Simulation summary

At the MACE-MPA-0 (machine-learned potential) level, tetragonal zircon BiVO₄ (-0.8% [100] uniaxial strain) (remark: without LO-TO splitting) shows a highest zone-center phonon of 871 cm⁻¹. In the lab, unstrained BiVO4 (I41/amd) shows a highest zone-centre phonon of 858 cm⁻¹ (Raman).